DFT results

| compound | symmetry | case | theory | remark | result | measured |
|---|---|---|---|---|---|---|
| In3Ga5Se8 | - | sheet, -2% biaxial strain in its plane | PBE | - | electron effective mass 0.17 electron masses | - |
| AuCu3-type ScIn3 | No. 221 | - | LDA+U | - | volume 21.3 Å³ per atom | volume = 22.18 Å³/atom (diffraction) |
| Pb2SnSeTe2 | No. 44 | +0.8% biaxial strain in the (010) plane | r2SCAN | - | volume 32.9 Å³ per atom | - |
| Cr2F5 | No. 15 | -0.75% uniaxial strain along [010] | revPBE | - | magnetic moment 1.00 μB per atom | - |
| hcp Ir | No. 194 | - | WC | - | density of states within about 0.2 eV of the Fermi level 1.181 states/eV per atom | - |
| In2O3 | No. 12 | - | SevenNet-0 (machine-learned potential) | - | formation energy -1.53 eV per atom | In2O3 (Ia-3): formation enthalpy = -925.8 kJ/mol, or -1.919 eV/atom (298 K, Kubaschewski thermochemical tables) |
| LaBiTe3 | Cmcm | - | PBE | doubtful: the gap is so narrow that the bands may be crossed or inverted | computed band gap 0.03 eV | - |
| TmCoSi | No. 62 | - | PBE | - | lattice constant a 6.749 Å; lattice constant b 4.126 Å; lattice constant c 6.967 Å | - |